{"compound": "monoclinic Cl1 O8 Pb2 Se2 V1", "space_group": "P2₁", "system": "at 2 GPa", "method": "hybrid DFT (HSE06)", "calculated lowest direct bandgap [eV]": 2.361}
{"compound": "orthorhombic Hf2 N1 S1", "space_group": "Pmm2", "method": "DFT-PBE", "calculated bandgap [eV]": 0.0}
{"compound": "tetragonal ordered InP₀.₈As₀.₂", "space_group": "I-4m2", "method": "LAK", "volume per atom [Å^3/atom]": 27}
{"compound": "trigonal Ba1 Cd2 P1 Sb1", "space_group": "P3m1", "method": "DFT (LDA)", "volume per atom [Å^3/atom]": 27}
{"compound": "tetragonal ordered In₀.₅Al₀.₅N", "space_group": "P4/mmm", "method": "PBEsol0", "calculated lowest direct bandgap [eV]": 4.288, "experimental value": "In0.5Al0.5N (alloy, wurtzite, P63mc): optical gap = 2.56 eV (film, sputtered on sapphire, degenerate n-type 10^20-10^21 cm-3, Burstein-Moss shifted)"}
{"compound": "Ga2Se3", "space_group": "R-3c", "system": "at 2 GPa", "method": "DFT (r2SCAN)", "total DOS at the Fermi energy [states/eV per atom]": 0.009}
{"compound": "orthorhombic Al3 B5 N8", "space_group": "Pmm2", "system": "at 1 GPa", "method": "hybrid DFT (HSE06)", "calculated lowest direct bandgap [eV]": 4.173}
{"compound": "Ni2GeSi", "space_group": "P21/m", "method": "DFT-PBEsol", "volume per atom [Å^3/atom]": 12}
{"compound": "hexagonal C1 Si1", "space_group": "P6₃/mmc", "method": "DFT-PBEsol", "remark": "doubtful: it includes the strain energy of another functional's geometry", "energy relative to the Cm phase [meV/atom]": -10.36}
{"compound": "Ga1 S1", "system": "two-dimensional (2D) nanosheet", "method": "DFT-PBEsol", "remark": "without LO-TO splitting", "highest phonon wavenumber at q = 0 (without LO–TO splitting) [1/cm]": 360}
{"compound": "orthorhombic Al1 In1 Mg1 O4", "space_group": "Imma", "system": "on the lattice of CdInAlO4", "method": "DFT-PBEsol", "calculated lowest direct bandgap [eV]": 1.921}
{"compound": "wurtzite MgO", "method": "GW (G0W0@PBE)", "calculated bandgap [eV]": 5.7, "experimental value": "MgO (magnesia, Fm-3m): band gap = 7.8 eV"}
{"compound": "hexagonal Mo1 Pd6 Si6", "space_group": "P6/mmm", "method": "PET-OMat-S (machine-learned potential)", "formation energy [eV atom⁻¹]": -0.3}
{"compound": "NaInTe2", "space_group": "I4/mcm", "system": "at 0.5 GPa", "method": "DFT-PBEsol", "directionally averaged hole effective mass (harmonic mean) [m_e]": 0.446}
{"compound": "PtO2", "system": "sheet", "method": "PW91", "E_vac − E_VBM [eV]": 7.0}
{"compound": "SrHfO3", "space_group": "Pnma", "method": "r2SCAN+rVV10", "calculated lowest direct bandgap [eV]": 4.839, "experimental value": "SrHfO3 (Pnma): band gap = 6.1 eV (film, spectroscopic ellipsometry)"}
{"compound": "monoclinic ordered ZnSe₀.₄Te₀.₆", "space_group": "Cm", "method": "PET-OMAD-S (machine-learned potential)", "volume per atom [Å^3/atom]": 26}
{"compound": "TaW2MoSe8", "space_group": "Pmm2", "method": "DFT (r2SCAN)", "calculated bandgap [eV]": 0.0}
{"compound": "HfPtS4", "space_group": "P2/m", "method": "DFT (LDA)", "remark": "doubtful: it includes the strain energy of another functional's geometry", "formation energy [eV atom⁻¹]": -1.0}
{"compound": "orthorhombic Fe2 Mn1 Ni5 Pt4", "space_group": "Pmm2", "system": "+1% biaxial strain in the (100) plane", "method": "DFT (LDA)", "magnetization M [Bohr magnetons per atom]": 1.1}
{"compound": "monoclinic Br4 Zr1", "space_group": "P2/c", "method": "GW (G0W0@PBE)", "calculated lowest direct bandgap [eV]": 4.795}
{"compound": "Ga7Te10", "space_group": "R32", "system": "at 4 GPa", "method": "DFT (LDA)", "electron effective mass m* [m_e]": 0.34}
{"compound": "tetragonal Au1 F4 Na1", "space_group": "I4/mcm", "system": "+2% biaxial strain in the (110) plane", "method": "PBE0@PBE", "calculated bandgap [eV]": 4.9}
{"compound": "cubic I3 Pb1 Tl1", "space_group": "Pm-3m", "method": "DFT-PBE", "a [angstrom]": 6.343, "mass density [g/cm3]": 5.155, "mean nearest-neighbour distance [angstrom]": 3.434, "experimental value": "I3 Pb1 Tl1 (Cmcm): density = 6.6 g/cm³ (measured density)"}